{"formula": "Cd₂Mg₃O₅", "sg": "I4/mmm", "xc": "DFT-PBEsol", "V/N [Å³ per atom]": 11.2}
{"formula": "B32 InLi", "xc": "DFT (r2SCAN)", "average DOS within approximately ±0.2 eV of the Fermi level [states/eV per atom]": 0.171, "mean carrier speed at the Fermi energy [10⁵ m/s]": 5.580}
{"formula": "O₂SnZn", "sg": "P4mm", "case": "at 4.5 GPa", "xc": "r²SCAN+rVV10", "ΔV/V_0 [%]": -12.02}
{"formula": "Cu4SbAs", "sg": "P4mm", "case": "+2.25% biaxial strain in the (001) plane", "xc": "PBE+D3(BJ)", "average DOS within approximately ±0.2 eV of the Fermi level [states/eV per atom]": 0.342}
{"formula": "ClOV", "case": "two-dimensional crystal, strained +1% along both in-plane axes", "xc": "r²SCAN+rVV10", "valence band maximum below the vacuum level [eV]": 5.83}
{"formula": "GaCu2", "sg": "I4/mmm", "xc": "r²SCAN+rVV10", "V/N [Å³ per atom]": 12.4}
{"formula": "MnP-type WP", "sg": "Pnma", "xc": "DFT-PBE", "V/N [Å³ per atom]": 14.7, "measured": "volume = 14.39 Å³/atom (diffraction)"}
{"formula": "Cd3Cu3P4", "sg": "P-42m", "case": "at 8 GPa", "xc": "DFT (LDA)", "V/N [Å³ per atom]": 16.9}
{"formula": "PbS₂Se₂W", "sg": "Cm", "xc": "DFT (LDA)", "remark": "doubtful", "average DOS within approximately ±0.2 eV of the Fermi level [states/eV per atom]": 0.279}
{"formula": "CsCl-type MgRh", "sg": "Pm-3m", "xc": "DFT-PBEsol", "heat of formation [eV atom⁻¹]": -0.39}
{"formula": "Te", "sg": "C2/m", "xc": "PBE+D3(BJ)", "min. NN distance for Te [Å]": 3.122}
{"formula": "HgMgTe₂", "sg": "R3m", "xc": "GW (G₀W₀@PBE)", "calculated E_g [eV]": 0.83}
{"formula": "Mn₂Pd₅Pt", "sg": "P4/mmm", "case": "(110)-plane biaxial strain: +1.6%", "xc": "DFT-PBEsol", "V/N [Å³ per atom]": 14.6}
{"formula": "AsClMn₂", "sg": "P4mm", "xc": "TPSS", "largest local magnetic moment (spin contribution) [Bohr magnetons]": 3.654}
{"formula": "AuBr₂Na", "sg": "R3̄m", "case": "at 1 GPa", "xc": "DFT (r2SCAN)", "electron effective mass m* [mₑ]": 0.27}
{"formula": "As₃Ga₄Sb", "sg": "Amm2", "xc": "DFT-PBEsol", "heat of formation [eV atom⁻¹]": -0.24}